First-principles data

PET-OMAD-S (machine-learned potential) predicts that In2CS (space group P3m1) has a C44 of 20.86 GPa, a ν_VRH of 0.299, a polycrystalline longitudinal sound velocity of 4.519 km s⁻¹, a transverse elastic wave velocity in the polycrystal of 2.420 km s⁻¹ and a θ_D from elastic constants of 293.4 K. PET-MAD-S 1.6 (machine-learned potential) gives B4Sb2AsP (space group P-42m) a C44 of 127.3 GPa, a ν_VRH of 0.173, an empirically estimated Vickers hardness of 15.94 GPa, a polycrystalline longitudinal sound velocity of 7.049 km s⁻¹, a transverse elastic wave velocity in the polycrystal of 4.433 km s⁻¹ and a θ_D from elastic constants of 586.8 K. PET-MAD-S 1.6 (machine-learned potential) predicts that AlN (on the lattice of GaN) has a C44 of 108.1 GPa, a ν_VRH of 0.172, a polycrystalline longitudinal sound velocity of 10.09 km s⁻¹, a transverse elastic wave velocity in the polycrystal of 6.349 km s⁻¹ and a θ_D from elastic constants of 925.2 K. Experiment gives unstrained AlN (P63mc) a C44 of 125 GPa, a Poisson's ratio of 0.26, a longitudinal speed of sound of 10400 m/s (single crystal, thickness extensional mode), a transverse speed of sound of 6.27 km/s (ceramic, density 3.23 g/cm3) and a Debye temperature of 966 K (single crystal, from elastic constants, average of measured single-crystal elastic constants). EAM (force field) gives Fe5Co4Ni (space group No. 123) a C44 of 123.7 GPa, a ν_VRH of 0.340, a polycrystalline longitudinal sound velocity of 5.558 km s⁻¹, a transverse elastic wave velocity in the polycrystal of 2.740 km s⁻¹ and a θ_D from elastic constants of 406.9 K. PET-OMat-S+D3(BJ) (machine-learned potential) predicts that Ga4TeSeS2 (space group No. 156) has a C44 of 10.85 GPa and a ν_VRH of 0.240. EAM (force field) gives Co2AlCu (space group No. 187) a C44 of 41.59 GPa, a ν_VRH of 0.336, a polycrystalline longitudinal sound velocity of 4.905 km s⁻¹, a transverse elastic wave velocity in the polycrystal of 2.438 km s⁻¹ and a θ_D from elastic constants of 352.8 K. RPBE predicts that NbP (space group No. 109) has a C44 of 101.6 GPa, a ν_VRH of 0.257, a polycrystalline longitudinal sound velocity of 7.122 km s⁻¹, a transverse elastic wave velocity in the polycrystal of 4.075 km s⁻¹ and a θ_D from elastic constants of 531.3 K. As measured, it has a C44 of 109 GPa (tetragonal non-centrosymmetric, single crystal, 77 K, ultrasound pulse-echo). MACE-MPA-0 (machine-learned potential) predicts that InGa2AlO6 (space group No. 146) has a C44 of 73.67 GPa, a ν_VRH of 0.300, a polycrystalline longitudinal sound velocity of 7.002 km s⁻¹, a transverse elastic wave velocity in the polycrystal of 3.745 km s⁻¹ and a θ_D from elastic constants of 571.5 K. EAM (force field) predicts that Fe2Co2Ni (space group No. 107) has a C44 of 102.3 GPa. PET-OMat-S (machine-learned potential) gives VTi2MoSi8 (space group P4/mmm) a C44 of 157.8 GPa. SevenNet-0 (machine-learned potential) predicts that ordered Sc0.8In0.2N (space group No. 166) has a C44 of 81.18 GPa, a ν_VRH of 0.281, a polycrystalline longitudinal sound velocity of 7.564 km s⁻¹, a transverse elastic wave velocity in the polycrystal of 4.176 km s⁻¹ and a θ_D from elastic constants of 609.8 K. MACE-MPA-0 (machine-learned potential) gives InAlN2 (space group P4/mmm) a C44 of 157.0 GPa. GFN1-xTB (tight binding) gives InN a C44 of 22.87 GPa, a ν_VRH of 0.335, an empirically estimated Vickers hardness of 4.313 GPa, a polycrystalline longitudinal sound velocity of 4.325 km s⁻¹, a transverse elastic wave velocity in the polycrystal of 2.156 km s⁻¹ and a θ_D from elastic constants of 277.9 K. In the lab, it shows a nanoindentation hardness of 8.8 GPa (295 K, nanoindentation on the basal faces) and a Debye temperature of 660 K (298 K). In the lab, InN (P63mc) shows a C44 of 55 GPa (film, grazing-incidence inelastic x-ray scattering). MACE-MPA-0 (machine-learned potential) gives Co2Ag3 (space group No. 166) a C44 of 30.39 GPa, a ν_VRH of 0.345, a polycrystalline longitudinal sound velocity of 4.235 km s⁻¹, a transverse elastic wave velocity in the polycrystal of 2.062 km s⁻¹ and a θ_D from elastic constants of 277.7 K. MACE-MPA-0 (machine-learned potential) predicts that Pt5ZnSi (space group No. 123) has a C44 of 64.16 GPa, a ν_VRH of 0.348, a polycrystalline longitudinal sound velocity of 4.137 km s⁻¹, a transverse elastic wave velocity in the polycrystal of 1.997 km s⁻¹ and a θ_D from elastic constants of 268.6 K. SevenNet-l3i5 (machine-learned potential) gives Al2YLuO6 (space group No. 156) a C44 of 37.77 GPa. PBE+D3 gives rock-salt SrO a C44 of 53.89 GPa. Experimentally, it has a C44 of 56 GPa (NaCl type, single crystal, 298 K, adiabatic). MACE-MPA-0+D3(BJ) (machine-learned potential) predicts that LuGaAl2O6 (space group No. 146) has a C44 of 94.11 GPa, a ν_VRH of 0.294, a polycrystalline longitudinal sound velocity of 7.051 km s⁻¹, a transverse elastic wave velocity in the polycrystal of 3.805 km s⁻¹ and a θ_D from elastic constants of 588.0 K. MACE-MPA-0+D3(BJ) (machine-learned potential) gives YSc3AlN5 (space group No. 160) a C44 of 145.3 GPa. PW91 predicts that rock-salt HfN has a C44 of 116.0 GPa, a ν_VRH of 0.261, a polycrystalline longitudinal sound velocity of 5.920 km s⁻¹, a transverse elastic wave velocity in the polycrystal of 3.367 km s⁻¹ and a θ_D from elastic constants of 491.1 K. Measurements on it find a C44 of 150 GPa (295 K, neutron scattering), a Poisson's ratio of 0.25 (cubic) and a Debye temperature of 421 K (B1, calorimetric, computed per mole of metal atoms only, low-temperature specific heat). SevenNet-0 (machine-learned potential) gives Li3PO4 (space group No. 139) a C44 of 100.6 GPa, a ν_VRH of 0.165, a polycrystalline longitudinal sound velocity of 8.256 km s⁻¹, a transverse elastic wave velocity in the polycrystal of 5.227 km s⁻¹ and a θ_D from elastic constants of 854.1 K. PET-OMat-S (machine-learned potential) gives V2SeP (space group P-6m2) a C44 of 159.0 GPa, a ν_VRH of 0.225, a polycrystalline longitudinal sound velocity of 6.536 km s⁻¹, a transverse elastic wave velocity in the polycrystal of 3.893 km s⁻¹ and a θ_D from elastic constants of 525.7 K. MACE-MPA-0 (machine-learned potential) gives Co3Pt3Cu2 (space group No. 160) a C44 of 61.95 GPa. PET-OMat-S (machine-learned potential) predicts that HfSiC2 (space group No. 160) has a C44 of 21.76 GPa, a ν_VRH of 0.347, a polycrystalline longitudinal sound velocity of 5.681 km s⁻¹, a transverse elastic wave velocity in the polycrystal of 2.751 km s⁻¹ and a θ_D from elastic constants of 387.9 K.